## BaSi6N8 (space group Imm2, #44), -1% (100) biaxial strain
PBE results
volume: 12.1 Å³ per atom

## NbP (space group I41md)
revTPSS results
remark: doubtful: it includes the strain energy of another functional's geometry
energy of formation: -1.07 eV per atom

## CsLiCoF4 (space group P4/mmm), at 3 GPa
r2SCAN results
lattice constant a: 3.976 Å
lattice constant c: 6.639 Å
density: 4.347 g/cm³
mean distance to the nearest neighbour: 2.128 Å
shortest distance from Cs to its first shell of neighbours: 3.136 Å
longest distance from Cs to its first shell of neighbours: 3.320 Å

## Ga3AlN4 (space group P-43m, #215), +2% (001) biaxial strain
PET-OMat-S (machine-learned potential) results
volume: 11.7 Å³ per atom

## GaAlO3 (space group R3c, #161)
PBEsol results
volume: 9.1 Å³ per atom

## 2H delafossite CuAlO2
PBE results
lattice constant a: 2.882 Å
lattice constant c: 11.41 Å
density: 4.957 g/cm³
mean distance to the nearest neighbour: 1.895 Å
expt.: a = 2.863, c = 11.314 Å; CuAlO2 (delafossite, R-3m): density = 5.06 g/cm³

## InLiSe (space group C2/m), at 4 GPa
r2SCAN results
volume: 24.0 Å³ per atom

## InAl3B2N6 (space group Cm, #8)
LDA results
energy of formation: -1.13 eV per atom

## Tl2CdSe2O6 (space group R-3m)
MACE-MPA-0 (machine-learned potential) results
shear modulus (Hill average): 13.33 GPa
Young's modulus (Hill average): 36.66 GPa
elastic constant C11: 83.46 GPa
elastic constant C12: 46.39 GPa
elastic constant C13: 30.93 GPa
elastic constant C33: 64.22 GPa

## wurtzite GaSb
PBEsol results
lowest optical phonon at the zone centre (negative if imaginary): 37.86 cm⁻¹

## Cd2MnZnTe4 (space group Cm, #8), ε_[100] = +1%, uniaxial
PBE results
volume: 33.9 Å³ per atom

## rock-salt SiC
SevenNet-0 (machine-learned potential) results
energy relative to the R3m structure: 737.2 meV/atom

## InY2AlN4 (space group P3m1), +0.5% biaxial strain in the (0001) plane
HSE06@PBE results
remark: doubtful: differences from other cells or methods may come from unequal k-meshes, smearings or other settings
calculated band gap: 2.07 eV

## NbTi3C4 (space group Pmmm, #47), +1.2% (001) biaxial strain
r²SCAN+rVV10 results
remark: doubtful: the k-mesh, or the interpolation on it, may be too coarse
density of states within about 0.2 eV of the Fermi level: 0.225 states/eV per atom

## Hf5C2N3 (space group I4/mmm, #139), ε_[001] = -2.4%, uniaxial
PBEsol results
lattice constant a: 3.219 Å
lattice constant c: 22.18 Å
density: 13.85 g/cm³
mean distance to the nearest neighbour: 2.201 Å
shortest distance from C to its first shell of neighbours: 2.182 Å
longest distance from C to its first shell of neighbours: 2.277 Å

## Ga5PAs4 (space group R3m, #160)
PET-MAD-S 1.6 (machine-learned potential) results
lowest optical phonon at the zone centre (negative if imaginary): 45.52 cm⁻¹

## Ni8GeSi3 (space group Pm)
PBE results
lattice constant a: 5.078 Å
lattice constant b: 3.751 Å
lattice constant c: 7.121 Å
density: 7.669 g/cm³
mean distance to the nearest neighbour: 2.333 Å
β of the conventional cell: 90.30 °

## Ga2TeS (space group Fmmm, #69)
r2SCAN results
lattice constant a: 6.452 Å
lattice constant b: 11.08 Å
lattice constant c: 11.42 Å
density: 4.864 g/cm³
mean distance to the nearest neighbour: 2.616 Å

## Li6S2HI (space group C2, #5)
PBEsol+D3 results
hole mass (harmonic mean over directions): 1.112 m_e

## TiVSi2 (space group Immm, #71), ε_[001] = +2%, uniaxial
PW91 results
density of states within about 0.2 eV of the Fermi level: 0.644 states/eV per atom
mean Fermi velocity: 4.033 10⁵ m/s

## TiVGeSi3 (space group C2, #5), ε_[001] = +0.8%, uniaxial
PBE results
density of states within about 0.2 eV of the Fermi level: 0.348 states/eV per atom
energy relative to the unstrained cell: 0.871 meV/atom
uniaxial stress, positive in tension: 2.505 GPa

## TiGeO4 (space group P2_1/c, #14), ε_[100] = -1.5%, uniaxial
PBEsol results
remark: without LO-TO splitting
top optical phonon: 800 cm⁻¹

## BaNCTeCl (space group P2_1/m, #11), -1.2% (100) biaxial strain
PBE results
energy relative to the unstrained cell: 0.876 meV/atom
mean in-plane stress, positive in tension: -0.350 GPa

## AgNiPCl (space group R3m, #160)
PBE results
mean Fermi velocity: 2.301 10⁵ m/s